Bi2Te3 [R-3m], sheet, 1 layer | HSE06@PBE | calculated energy gap 1.51 eV; vs observed: Bi2Te3 (rhombohedral tetradymite, R-3m): band gap 0.14 eV (film, 10 layers, 300 K, ARPES)
rock-salt SnTe [No. 225], (110) facet, 4.5 Å film | PBE | calculated energy gap 0.82 eV; vs observed: bulk SnTe (NaCl type, Fm-3m): band gap 0.18 eV (at L)
AgNO2 [No. 44], free-standing 2D crystal, 5 layers | HSE06@PBE | calculated energy gap 2.44 eV
In2AlAs3 [No. 156], (11-20) facet, 4.3 Å film | HSEsol | calculated energy gap 2.32 eV
ordered GeS0.5Te0.5 [No. 160], (11-20) facet, 8.0 Å film | HSE06@PBE | calculated energy gap 1.20 eV
InGaO3 [No. 161] | GW (G0W0 from PBEsol) | calculated energy gap 3.13 eV; vs observed: InGaO3 (β-Ga2O3 type, C2/m): band gap 3.3 eV (approximate)
ordered Cd0.2Hg0.8Te [No. 119], (100) facet, 9.4 Å film | PBE | calculated energy gap 0.67 eV; vs observed: bulk Cd0.2Hg0.8Te (alloy, F-43m): band gap 0.16 eV (298 K, optical absorption)
MgNi2O4 [I41/a] | PBE | calculated energy gap 0.00 eV